DFT results

Ca3Pb3Nb4S16 (C2/m) | PET-OMAD-S (machine-learned potential) (remark: without LO-TO splitting) | highest zone-center phonon frequency: 476 cm-1
Pb3SnTi2O9 (Cm) | MACE-MPA-0+D3(BJ) (machine-learned potential) (remark: without LO-TO splitting) | highest zone-center phonon frequency: 779 cm-1
CoAl<sub>2</sub> (P-3m1) | LDA (remark: without LO-TO splitting) | highest zone-center phonon frequency: 355 cm-1
zinc-blende GaAs (F-43m), -3% uniaxial strain along [111] | PBE+D3(BJ) (remark: without LO-TO splitting) | highest zone-center phonon frequency: 277 cm-1; vs experiment: unstrained GaAs (F-43m): highest zone-centre phonon = 269 cm⁻¹ (far-infrared ellipsometry)
In4AlBN6 (P3m1) | PET-OMat-S (machine-learned potential) (remark: without LO-TO splitting) | highest zone-center phonon frequency: 1198 cm-1
InAl<sub>2</sub>N<sub>2</sub>As (P3m1) | PET-OMat-S (machine-learned potential) (remark: without LO-TO splitting) | highest zone-center phonon frequency: 689 cm-1
ordered Ge<sub>0.25</sub>Si<sub>0.75</sub> (Pmn2<sub>1</sub>), (001)-plane biaxial strain: +1.5%, cell clamped out of plane | Tersoff (force field) (remark: without LO-TO splitting) | highest zone-center phonon frequency: 504 cm-1; vs experiment: Ge0.25Si0.75 (diamond-type random alloy, Fd-3m): highest zone-centre phonon = 502 cm⁻¹ (film, 300 K, Raman scattering)
NaLiSb<sub>2</sub>F<sub>12</sub> (R-3m) | PET-MAD-S 1.6+D3(BJ) (machine-learned potential) (remark: without LO-TO splitting) | highest zone-center phonon frequency: 709 cm-1
Pd3La3TlGa2 (P-6) | PET-OMAD-S (machine-learned potential) (remark: without LO-TO splitting) | highest zone-center phonon frequency: 175 cm-1
In3GaS4 (I-42m) | PBEsol (remark: without LO-TO splitting) | highest zone-center phonon frequency: 351 cm-1
HfZrSnSiS<sub>8</sub> (Pmmm) | MACE-MPA-0 (machine-learned potential) (remark: without LO-TO splitting) | highest zone-center phonon frequency: 394 cm-1
Ag<sub>2</sub>Ge<sub>2</sub>O<sub>3</sub> (R-3m) | PET-OMAD-S (machine-learned potential) (remark: without LO-TO splitting) | highest zone-center phonon frequency: 663 cm-1
RuCoNiGe<sub>6</sub> (P3m1) | SevenNet-0 (machine-learned potential) (remark: without LO-TO splitting) | highest zone-center phonon frequency: 226 cm-1
LiAgIn<sub>2</sub>Te<sub>4</sub> (I-4) | PBE+D3 (remark: without LO-TO splitting) | highest zone-center phonon frequency: 338 cm-1
ZrO2 (P42/nmc), +1% uniaxial strain along [001] | rigid-ion Morse (force field) (remark: doubtful; without LO-TO splitting) | highest zone-center phonon frequency: 716 cm-1; vs experiment: unstrained ZrO2 (tetragonal, P42/nmc): highest zone-centre phonon = 648 cm⁻¹ (powder, Raman spectroscopy)
In<sub>2</sub>GaSb<sub>2</sub>P (Imm2) | MACE-MPA-0 (machine-learned potential) (remark: without LO-TO splitting) | highest zone-center phonon frequency: 293 cm-1
CSi<sub>3</sub> (P-4m2) | PBEsol (remark: without LO-TO splitting) | highest zone-center phonon frequency: 625 cm-1
SiO2 (Fddd), -0.5% biaxial strain in the (001) plane | PBEsol (remark: without LO-TO splitting) | highest zone-center phonon frequency: 1251 cm-1; vs experiment: unstrained SiO2 (P42/mnm): highest zone-centre phonon = 966.2 cm⁻¹ (Raman)
ordered AlAs<sub>0.75</sub>P<sub>0.25</sub> (P3m1) | GFN1-xTB (tight binding) (remark: without LO-TO splitting) | highest zone-center phonon frequency: 414 cm-1
CdO (P4/nmm), cell parameters taken from SnO | LDA (remark: without LO-TO splitting) | highest zone-center phonon frequency: 574 cm-1; vs experiment: unstrained CdO (rocksalt, Fm-3m): highest zone-centre phonon = 262 cm⁻¹ (infrared measurements)
Si (C2/m), +2.4% uniaxial strain along [100] | PBEsol (remark: without LO-TO splitting) | highest zone-center phonon frequency: 528 cm-1; vs experiment: unstrained Si (diamond cubic, Fd-3m): highest zone-centre phonon = 520 cm⁻¹ (single crystal, micro-Raman)
LaO (Fm-3m) | PET-OMat-S (machine-learned potential) (remark: without LO-TO splitting) | highest zone-center phonon frequency: 310 cm-1
TiMo (Cmmm), [100], [010] shear strain component = +3.38% | PBEsol (remark: without LO-TO splitting) | highest zone-center phonon frequency: 236 cm-1
anatase TiO<sub>2</sub> (I4<sub>1</sub>/amd) | Buckingham (force field) (remark: without LO-TO splitting) | highest zone-center phonon frequency: 825 cm-1; vs experiment: highest zone-centre phonon = 639 cm⁻¹ (anatase, powder, Raman)
YAl<sub>7</sub>N<sub>8</sub> (Cmmm) | SevenNet-0 (machine-learned potential) (remark: without LO-TO splitting) | highest zone-center phonon frequency: 876 cm-1
Ni<sub>6</sub>Ge<sub>2</sub>Si (P-6) | PET-OMat-S (machine-learned potential) (remark: without LO-TO splitting) | highest zone-center phonon frequency: 378 cm-1
delta-TiH2 (Fm-3m) | rev-vdW-DF2 (remark: without LO-TO splitting) | highest zone-center phonon frequency: 1325 cm-1
Ba<sub>2</sub>Si (Fm-3m) | BLYP+D3(BJ) (remark: without LO-TO splitting) | highest zone-center phonon frequency: 182 cm-1
InGe (I-4m2) | PBEsol (remark: without LO-TO splitting) | highest zone-center phonon frequency: 153 cm-1
HfN (Fm-3m), P = 9 GPa | PET-OMat-S (machine-learned potential) (remark: without LO-TO splitting) | highest zone-center phonon frequency: 508 cm-1
BO2N, sheet, -1% uniaxial strain in its plane, at right angles to a shortest lattice vector | rev-vdW-DF2 (remark: without LO-TO splitting) | highest zone-center phonon frequency: 1279 cm-1
Al3P2As (P3m1), +1% uniaxial strain along [0001], other dimensions held | PBE (remark: without LO-TO splitting) | highest zone-center phonon frequency: 448 cm-1